formula, symmetry, system, theory, remark, mean electron effective mass [electron masses], experiment
MgZn2O3, Cm, +2% biaxial strain in the (001) plane, LDA, -, 0.21, -
Al₃BN₄, "Pm, No. 6", -, PBE, -, 0.39, -
lithium gold sulfide (LiAuS₂), "P1, No. 1", -, PBE, -, 0.70, -
ZnSiSe₃, "Cm, No. 8", under 2 GPa pressure, optB88-vdW, -, 0.91, -
GeSi₅N₈, "Pm, No. 6", [010]–[001] shear strain: +6.75%, PBEsol, -, 0.46, -
sodium bismuth oxide (NaBiO₂), "R3̄m, No. 166", -, LDA, -, 0.33, -
yttrium lutetium aluminum nitride (YLu₂AlN₄), "R3m, No. 160", -, r2SCAN, -, 0.25, -
GeSi₃, "P2/m, No. 10", "+1% uniaxial deformation along [100], cell otherwise fixed", PBE, doubtful: the gap is so narrow that the bands may be inverted, 0.24, -
Mo2Se3Te, P3m1, +1% biaxial strain in the (0001) plane, PBE+D3(BJ), -, 0.56, -
HfZrO4, P21/m, -0.5% uniaxial strain along [100], PBEsol, -, 0.80, -
α-Ga2O3, R-3c, -, optB88-vdW, -, 0.23, "Ga2O3 (alpha (corundum, rhombohedral), R-3c): electron mass 0.297 m_e (film, in the basal plane, infrared ellipsometry)"
ZnSnO2, P21/m, -, LDA (VWN), -, 0.44, -
SnGe₂N₄, "Imma, No. 74", (001)-plane biaxial strain: +1.5%, LDA, -, 0.11, -
Pb₄S₂SeTe, "Pm, No. 6", -, r2SCAN+rVV10, doubtful, 0.28, -
zirconium molybdenum oxide (ZrMo₂O₈), -, "freestanding sheet, biaxial in-plane strain ε = +2%", LDA, -, 0.60, -
TaNb2VO10, Pm, at 4.5 GPa, PBE, -, 1.16, -
PbZrO3, P4mm, -, PBEsol, -, 0.33, -
scandium tantalum oxide (ScTaO₄), "P2₁/c, No. 14", (001)-plane biaxial strain: -1.2%, PBE, doubtful, 1.47, -
scandium gallium aluminum oxide (Sc₂GaAlO₆), "Cm, No. 8", -, PBEsol, -, 0.50, -
monoclinic InGaO3, C2/m, -, PBEsol, -, 0.21, -
SiGe, R3m, -0.5% biaxial strain in the (11-20) plane, r2SCAN, doubtful, 0.28, -
PbSeO₃, -, "freestanding sheet, biaxial in-plane strain ε = +3%", PBE, -, 1.16, -
InPO4, P3121, -, WC, -, 0.54, -
Y2Sc3InN6, Cm, -3.6% biaxial strain in the (001) plane, PBE, doubtful: the gap is so narrow that the bands may be inverted, 0.25, -